Calculated properties

[r2SCAN] Bi3Pd12Zn in P4/mmm: formation energy = -0.27 eV/atom
[r2SCAN] Au8Ca2GaZn3 in C222: field gradient Vzz (Ca) = 0.66 ×10²¹ V/m², field gradient's asymmetry (Ca) = 0.07, quadrupole coupling size (Ca) = 0.651 MHz, highest NQR line (Ca) = 0.139 MHz, field gradient Vzz (Ga) = -1.22 ×10²¹ V/m², field gradient's asymmetry (Ga) = 0.09
[r2SCAN] Ti3IrGa2 in P4/mmm: reflectance (450 nm) = 50 %, reflectance (550 nm) = 54 %, reflectance (633 nm) = 57 %, reflectance (650 nm) = 57 %
[r2SCAN] MgAu3 in P63/mmc: volume = 17.3 Å³/atom [expt.: MgAu3 (Cmcm): volume 16.92 Å³/atom (diffraction)]